Computed values

compound & space group & system & functional & remark & result & expt. \\
\hline
hexagonal CdTe & - & - & MACE-MPA-0 (machine-learned potential) & - & G_VRH 11.72 GPa; Hill-averaged Young's modulus 31.44 GPa; elastic constant C11 49.77 GPa; elastic constant C12 28.59 GPa; elastic constant C13 20.29 GPa; elastic constant C33 60.02 GPa & CdTe (F-43m): shear modulus = 14.2 GPa, Young's modulus = 36.5 GPa \\
Cu3TaAs2I2 & Cc, No. 9 & - & DFT (PBEsol) & - & average electron effective mass 1.28 m_0 & - \\
TiSi3O8 & P-4m2, No. 115 & Pmm2-ordered & DFT (PBEsol) & - & volume per atom 18.7 Å^3/atom & - \\
CoPt2Al & R3m, No. 160 & - & EAM (force field) & - & G_VRH 60.64 GPa; Hill-averaged Young's modulus 165.2 GPa; elastic constant C11 307.6 GPa; elastic constant C12 171.3 GPa; elastic constant C13 143.7 GPa; elastic constant C33 270.7 GPa & - \\
Ni4SeTe3 & P-3m1 & P-3m1 order with 25% unlike pairs & DFT (PBE) & - & computed bandgap energy 0.00 eV & - \\
Ag4FCl3 & P4/mmm & - & GFN1-xTB (tight binding) & - & softest optical mode frequency at q = 0 (negative if unstable) -39.63 cm⁻¹ & - \\
Ni2PtCuAl2 & P-4m2, No. 115 & P = 20 GPa & DFT (PBEsol) & - & lattice parameter a 3.893 angstrom; unit cell dimension c 5.292 angstrom; density 8.905 g cm⁻³; mean nearest-neighbour (NN) spacing 2.312 angstrom; shortest Pt–neighbor distance in the first coordination shell 2.397 angstrom; longest center-to-vertex distance in the Pt coordination polyhedron 2.646 angstrom & - \\
Au3In2Ag & C2/m, No. 12 & - & DFT (PBEsol) & - & near-Fermi-level density of states (DOS, window half-width ≈ 0.2 eV) 0.261 states/eV per atom & - \\
Ni9Sn2Sb & I4/mmm, No. 139 & uniaxial strain ε = -1.5% along [100] & DFT (PBE) & - & volume per atom 13.0 Å^3/atom & - \\
Li2NiW2O8 & P-1, No. 2 & -1% biaxial strain parallel to (010) & PET-OMat-S (machine-learned potential) & - & volume per atom 10.7 Å^3/atom & unstrained Li2NiW2O8 (P-1): volume = 10.34 Å³/atom (diffraction) \\
Hf2SnSiO8 & I-4m2 & - & TASK & doubtful & hole conductivity effective mass (directional harmonic mean) 1.600 m_0 & - \\
In4AlP5 & R3m & - & vdW-DF-cx & - & average electron effective mass 0.09 m_0 & - \\
GaAlAsSb & Pmm2, No. 25 & ε_biax = -3% in the (001) plane, all other strains zero & DFT-LDA & - & softest optical mode frequency at q = 0 (negative if unstable) 54.76 cm⁻¹ & - \\
Cs2BaSnI6 & P4/m, No. 83 & - & DFT (PBE) & - & computed minimum direct energy gap 1.466 eV & - \\
VTaO4 & I4_1md, No. 109 & - & DFT (PBEsol) & - & lattice parameter a 6.627 angstrom; unit cell dimension c 5.941 angstrom; density 7.534 g cm⁻³; mean nearest-neighbour (NN) spacing 1.970 angstrom; shortest V–neighbor distance in the first coordination shell 1.958 angstrom; longest center-to-vertex distance in the V coordination polyhedron 2.010 angstrom & - \\
Mo4SeTe7 & Pm, No. 6 & ε = +1% along [100], all other strain components zero & PBE+D3(BJ) & - & computed bandgap energy 0.00 eV & - \\
TiTaCo8Cu2 & R3m, No. 160 & uniaxial strain ε = -1% along [0001] & vdW-DF-C09 & doubtful & net magnetic moment μ 0.47 μ_B/atom & - \\
Ag2TeO3 & C2/m, No. 12 & uniaxial strain ε = -1% along [100] & DFT (PBE) & - & volume per atom 20.3 Å^3/atom & unstrained Ag2TeO3 (P21/c): volume = 15.13 Å³/atom (diffraction) \\
TiSSe & P-3m1, No. 164 & uniaxial strain ε = +1% along [1-100] & PBE+D3(BJ) & - & lattice parameter a 3.436 angstrom; unit cell dimension c 11.38 angstrom; density 4.561 g cm⁻³; mean nearest-neighbour (NN) spacing 2.476 angstrom; shortest Ti–neighbor distance in the first coordination shell 2.423 angstrom; longest center-to-vertex distance in the Ti coordination polyhedron 2.536 angstrom & - \\
Na3LiMnO3 & Cc, No. 9 & - & DFT (r2SCAN) & - & net magnetic moment μ 0.00 μ_B/atom & - \\
Zr4AlCd & P-6m2 & - & PET-OMAD-S (machine-learned potential) & - & softest optical mode frequency at q = 0 (negative if unstable) 63.64 cm⁻¹ & - \\
PbSi4CGe4 & R3m & - & GFN1-xTB (tight binding) & - & volume per atom 21.7 Å^3/atom & - \\
ZrSnTe4 & P-4m2, No. 115 & - & DFT-LDA & - & computed bandgap energy 0.00 eV & - \\
Tl3AsS3 & R3m, No. 160 & ε_biax = +2% in the (11-20) plane, all other strains zero & GW (G0W0 from PBE) & - & computed minimum direct energy gap 1.538 eV & - \\
Ir3MnN & Pm-3m, No. 221 & - & DFT (PBE) & not the ground state & volume per atom 13.6 Å^3/atom & - \\
Ba2SnTiO6 & Fm-3m, No. 225 & - & SevenNet-0 (machine-learned potential) & - & ΔEf -2.69 eV/atom & - \\
Ni3Cu2Al5 & P4/mmm & +3% uniaxial strain along [110] & DFT (PBEsol) & - & computed bandgap energy 0.00 eV & - \\
β-CuCl & - & ε = +1.6% along [1-100], all other strain components zero & r2SCANh & - & computed bandgap energy 1.84 eV & unstrained CuCl (F-43m): band gap = 3.4 eV (0 K) \\
WMoSe2Te2 & P3m1 & +0.75% biaxial strain in the (0001) plane & HSE06@PBE & - & computed minimum direct energy gap 0.917 eV & - \\
NbFe6Si6 & P6/mmm, No. 191 & using the NbFe6Ge6 cell parameters & DFT (PBEsol) & - & mean nearest-neighbour (NN) spacing 2.471 angstrom; avg. 1NN shell distance (Si site) 2.493 angstrom & - \\
GeSe & - & sheet, +1.5% biaxial strain in its plane & DFT (PBE) & - & mean nearest-neighbour (NN) spacing 2.534 angstrom; distance between the outermost atomic planes 2.579 angstrom; shortest Se–neighbor distance in the first coordination shell 2.534 angstrom; longest center-to-vertex distance in the Se coordination polyhedron 2.677 angstrom & - \\
ReO3-type WO3 & - & - & DFT (PBE) & - & volume per atom 14.0 Å^3/atom & WO3 (P21/c): volume = 13.24 Å³/atom (diffraction) \\